Calculations on a free-standing 2D crystal of Ge2S5Sc2 (P-3m1) (2 monolayers) with HSE yield a calculated energy gap of 1.4 eV. Calculations on In2SSe (R3m) with PBE+D3(BJ) yield an a of 3.960 Å and a unit-cell edge length c of 24.54 Å. With MACE-MPA-0 (machine-learned potential), we obtain for the (111) surface of L12 AuCu3 (Pm-3m) (12.9 Å film) a surface formation energy of 1.0 J/m^2. Calculations on a (001) film of TiAl4 (about 10 Å thick ({310} on the underlying cubic axes), with Pt for the outermost Al) with GGA-PBE yield an average nearest-neighbor distance of 2.621 Å, a geometric thickness (center to center of the outermost atoms) of 8.167 Å and a minimum distance d_min from a substitution site to any atom in the rest of the slab of 2.573 Å. Calculations on the CdHgSeTe(11-20) surface (P3m1) (6.8 Å thick layer) with HSEsol yield an E_vac − E_VBM of 5.9 eV. With HSE06@PBE, we obtain for B3 zinc oxide a calculated energy gap of 2.4 eV. Experiment gives it a band gap of 3.27 eV (zinc blende). With r²SCAN, we obtain for C2GeSi3 (I-4m2) an a of 3.286 Å, a unit-cell edge length c of 14.67 Å, a ρ of 3.793 g/cm^3, an average nearest-neighbor distance of 1.999 Å and a shortest interatomic distance of 1.940 Å. Calculations on the Al3AsBi3In(010) surface (Cm) (8.9 Å thick layer) with HSE yield an electron affinity (EA) of 3.7 eV. With r²SCAN, we obtain for diamond cubic silicon a V/N of 20 Å³ per atom. Measurements on it find a volume of 20.02 Å³/atom (diffraction). Calculations on GaAl2As3 (Imm2) with GGA-PBE yield a calculated largest energy gap near the Fermi level of 1.394 eV and a calculated highest occupied to lowest unoccupied eigenvalue gap of 1.394 eV. Calculations on S9SeSn5 (Cm) with PBE+D3(BJ) yield a formation enthalpy of -0.5 eV atom⁻¹. Calculations on BaCa8Sr (P4/m) with GGA-PBEsol yield a formation enthalpy of 0.0 eV atom⁻¹. With GGA-PBE, we obtain for the HfPdSi(001) surface (Pnma) (11.4 Å thick layer) a surface formation energy of 2.3 J/m^2. Calculations on IrRu (P-6m2) with GGA-PBE yield a density of states within about 0.2 eV of the Fermi energy of 0.965 states/eV per atom and a mean Fermi velocity ⟨vF⟩ of 5.110 10⁵ m/s. Calculations on vanadium incorporated on the germanium sublattice (5-fold site) in germanium dioxide (GeO2) (C2/m) (1/12 substitution) with RPBE (remark: doubtful: it includes the strain energy of another functional's geometry) yield a substitution energy of -3.6 eV. With LDA (VWN), we obtain for 1T-tantalum disulfide a density of states within about 0.2 eV of the Fermi energy of 0.472 states/eV per atom and a mean Fermi velocity ⟨vF⟩ of 5.544 10⁵ m/s. With GGA-PBE, we obtain for the Ge5SSeTe3(010) surface (Cm) (4.1 Å thick layer) an E_vac − E_VBM of 4.9 eV. Calculations on As4P3Br3 (Cm) with PBEsol+D3 yield a calculated energy gap of 0.4 eV. Calculations on a neutral native oxygen interstitial (O_i) in O4SiSn (P2_1) (24-atom simulation cell, with respect to the elemental phases) with GGA-PBEsol yield a formation enthalpy of 1.4 eV. With GGA-PBEsol, we obtain for K2MgZnF6 (Fm-3m) (remark: doubtful) a directional harmonic mean hole mass ⟨1/mh*⟩⁻¹ of 4.772 m0. With GGA-PBEsol, we obtain for the δ′-dititanium nitride(110) surface (5.8 Å thick layer) a vacuum work function of 3.3 eV. With GGA-PBEsol, we obtain for the Heusler Co2FeGe(110) surface (Fm-3m) (6.0 Å thick layer) a net magnetic moment μ of 1.2 μB per atom. Calculations on rhenium incorporated on the tantalum sublattice (ReTa) in AgS3Ta (Cmcm) (1/6 substitution) with r²SCAN (remark: doubtful: it includes the strain energy of another functional's geometry) yield a substitution energy of 3.6 eV. With GGA-PBE, we obtain for the N3Sc2Y(10-10) surface (P-3m1) (5.6 Å thick layer) a density of states within about 0.2 eV of the Fermi energy of 0.464 states/eV per atom.